Simulation summary

Within r2SCAN, monoclinic InScAl2Se6 (space group Cm, #8) is found to have a first-shell ⟨d⟩ at the Se site of 2.524 Å.
When SrF2 (Fm-3m) is measured, the volume is 15.54 Å³/atom (diffraction). Within BLYP, cubic SrF2 is found to have a V/N of 17.4 Å³ per atom.
Within PBEsol, GaAlN2 (space group Cm) is found to have a shortest Ga nearest-neighbor distance of 1.930 Å.
Within RPBE, rhombohedral ZrTi3MoN5 (space group R3m, #160) is found to have a calculated band-gap energy of 0.00 eV.